Task: estimate the MACE-MPA-0 (machine-learned potential) result for RhNi2 (P-3m1).
Answer: shear modulus (Hill average) 103.9 GPa, Young's modulus (Hill average) 269.5 GPa, elastic constant C11 377.3 GPa, elastic constant C12 155.4 GPa, elastic constant C13 129.9 GPa and elastic constant C33 406.8 GPa

Task: estimate the r²SCAN result for c-HfO₂.
Answer: shear modulus (Hill average) 126.2 GPa, Young's modulus (Hill average) 328.8 GPa, elastic constant C12 107.8 GPa, elastic constant C44 75.47 GPa and Poisson's ratio (Hill average) 0.303
Experiment gives HfO2 (P21/c) a shear modulus of 109.2 GPa (powder, sonic resonance at room temperature). Experiment gives HfO2 (phase not stated) a Young's modulus of 220 GPa and a Poisson's ratio of 0.25 (bulk value).

Q: What does PET-OMat-S (machine-learned potential) give for B₂N₇Sc₄Y (Cm)?
A: The shear modulus (Hill average) is 64.75 GPa, the Young's modulus (Hill average) is 164.1 GPa, the Poisson's ratio (Hill average) is 0.267, the longitudinal speed of sound in a polycrystal is 7.300 km/s, the transverse speed of sound in a polycrystal is 4.115 km/s and the elastic Debye temperature is 594.5 K.

Q: What does GGA-PBE give for Ba₂HfO₆Pb (P4/mmm)?
A: The shear modulus (Hill average) is 77.27 GPa and the Young's modulus (Hill average) is 193.2 GPa.

Q: What does PET-OMat-S (machine-learned potential) give for LiPRu (P6̄2m)?
A: The shear modulus (Hill average) is 70.04 GPa, the Young's modulus (Hill average) is 179.1 GPa, the elastic constant C11 is 297.1 GPa, the elastic constant C12 is 105.0 GPa, the elastic constant C13 is 104.6 GPa and the elastic constant C33 is 123.0 GPa.

Task: estimate the GFN1-xTB (tight binding) result for simple cubic Ge.
Answer: shear modulus (Hill average) 28.68 GPa, Young's modulus (Hill average) 78.52 GPa, elastic constant C11 150.8 GPa, elastic constant C12 74.27 GPa and elastic constant C44 23.63 GPa
As measured, Ge (Fd-3m) has a shear modulus of 55 GPa (polycrystal, 298 K) and a Young's modulus of 138 GPa.

Q: What does PET-MAD-S 1.6 (machine-learned potential) give for Pb₇S₂Se₅ (C2/m)?
A: The shear modulus (Hill average) is 23.51 GPa and the Young's modulus (Hill average) is 60.92 GPa.

Q: What does PET-OMat-S (machine-learned potential) give for Co₃IrSi₈ (C2/m)?
A: The shear modulus (Hill average) is 56.41 GPa and the Young's modulus (Hill average) is 151.7 GPa.

Task: estimate the MACE-MPA-0 (machine-learned potential) result for VMoAs2 (P-6m2).
Answer: shear modulus (Hill average) 48.55 GPa, Young's modulus (Hill average) 130.7 GPa, elastic constant C11 204.4 GPa, elastic constant C12 77.91 GPa, elastic constant C13 123.3 GPa and elastic constant C33 231.3 GPa

Task: estimate the PET-OMat-S (machine-learned potential) result for Co₂FeMn (Pmmm).
Answer: shear modulus (Hill average) 110.5 GPa, Young's modulus (Hill average) 248.3 GPa, Poisson's ratio (Hill average) 0.124, longitudinal speed of sound in a polycrystal 5.349 km/s, transverse speed of sound in a polycrystal 3.505 km/s and elastic Debye temperature 521.2 K

Task: estimate the GFN1-xTB (tight binding) result for Al₃As₄Ga (Pmm2).
Answer: shear modulus (Hill average) 28.30 GPa, Young's modulus (Hill average) 74.06 GPa, Poisson's ratio (Hill average) 0.308, Vickers hardness (empirical estimate) 4.273 GPa, longitudinal speed of sound in a polycrystal 4.931 km/s and transverse speed of sound in a polycrystal 2.595 km/s

Q: What does MACE-MPA-0 (machine-learned potential) give for CsLiO₆Ta₂ (Fm3̄m)?
A: The shear modulus (Hill average) is 109.7 GPa, the Young's modulus (Hill average) is 272.9 GPa, the Poisson's ratio (Hill average) is 0.244, the longitudinal speed of sound in a polycrystal is 6.607 km/s, the transverse speed of sound in a polycrystal is 3.844 km/s and the elastic Debye temperature is 534.9 K.

Q: What does SevenNet-l3i5 (machine-learned potential) give for MgZnO2 (P3m1)?
A: The shear modulus (Hill average) is 42.77 GPa, the Young's modulus (Hill average) is 114.7 GPa, the energy relative to the Cm structure is -0.92 meV/atom, the Poisson's ratio (Hill average) is 0.341, the longitudinal speed of sound in a polycrystal is 6.574 km/s and the transverse speed of sound in a polycrystal is 3.231 km/s.

Q: What does r²SCAN give for HgSeTeZn (P3m1) (with the lattice vectors of CdHgSeTe) (remark: doubtful)?
A: The shear modulus (Hill average) is 13.22 GPa, the Young's modulus (Hill average) is 34.29 GPa, the elastic constant C11 is 41.41 GPa, the elastic constant C12 is 23.51 GPa, the elastic constant C13 is 14.44 GPa and the elastic constant C33 is 68.21 GPa.

Q: What does PET-OMat-S (machine-learned potential) give for Cu2Cr2PAs (P4mm)?
A: The shear modulus (Hill average) is 56.03 GPa, the Young's modulus (Hill average) is 143.9 GPa, the elastic constant C11 is 189.6 GPa, the elastic constant C12 is 79.30 GPa, the elastic constant C13 is 65.82 GPa and the elastic constant C33 is 197.5 GPa.

Task: estimate the GGA-PBE result for HgTe₂Zn (P4̄m2).
Answer: shear modulus (Hill average) 16.74 GPa, Young's modulus (Hill average) 43.97 GPa, elastic constant C11 65.04 GPa, elastic constant C12 20.18 GPa and elastic constant C13 32.35 GPa